Experiment gives VN (Fm-3m) at ambient pressure a volume of 8.82 Å³/atom (293 K, diffraction). revTPSS predicts that VN in Fm-3m (at 10 GPa) has an atomic volume of 8.4 Å³ per atom.
BLYP gives VNb4TiN6 in Pmm2 (at 8 GPa) a density of states N(E) averaged over approximately E_F ± 0.4 eV of 0.533 states/eV per atom.
DFT-PBE predicts that ScLa3Ge3 in P-6m2 (remark: doubtful) has a density of states N(E) averaged over approximately E_F ± 0.2 eV of 0.326 states/eV per atom.
DFT-PBEsol predicts that Cs2PtC2 in P-3m1 has an electron effective mass m* of 0.34 mₑ.
DFT-PBEsol predicts that ordered AlP0.75As0.25 in P-4m2 has a harmonic average of the effective mass of holes over crystal directions of 0.324 mₑ.
GFN1-xTB (tight binding) predicts that In3P2As in P3m1 has a modulus of rigidity (Hill average) of 20.83 GPa, a polycrystalline Young's modulus (Hill) of 56.24 GPa, a C11 of 94.46 GPa, a C12 of 48.64 GPa, a C13 of 43.36 GPa and a C33 of 101.5 GPa.
HSE06@PBE gives ordered Sn0.25Si0.75C in Amm2 (+1.6% uniaxial strain along [100]) a theoretical band gap of 1.85 eV.
PET-OMat-S (machine-learned potential) predicts that ordered Mg0.75Zn0.25O in P4/mmm (at 5 GPa) has an atomic volume of 9.5 Å³ per atom.
DFT-PBEsol gives thortveitite-type In2Ge2O7 in C2/m (+5.4% shear strain between [100] and [010]) an avg. NN distance r_NN of 1.819 angstrom, a shortest O–neighbor distance in the first coordination shell of 1.734 angstrom and a longest center-to-vertex distance in the O coordination polyhedron of 1.768 angstrom.
rev-vdW-DF2 gives SnMoSe4 in P-3m1 (remark: doubtful: it includes the strain energy of another functional's geometry) a formation energy of -0.22 eV per atom.
DFT-PBEsol predicts that ordered Mg0.25Zn0.75O in P3m1 (+1.5% uniaxial strain along [0001]) (remark: doubtful) has a mean high-frequency relative permittivity of 4.521.
DFT-PBE gives cubic NiRbF3 (on the lattice of KNiF3) a Γ-point frequency of the computational cell's topmost phonon branch of 458.0 cm⁻¹ and a maximum site-projected spin moment of 1.597 μB.